Computed values

Experimentally, unstrained InP (F-43m) has a volume of 25.27 Å³/atom (diffraction).
Task: estimate the Vashishta (force field) result for wurtzite InP (P63mc, no. 186) (+4.5% uniaxial strain parallel to [0001]).
Answer: volume 26.3 Å³ per atom

Task: estimate the LDA (VWN) result for KMnF3 (P4/mmm).
Answer: net magnetic moment 0.00 μB per atom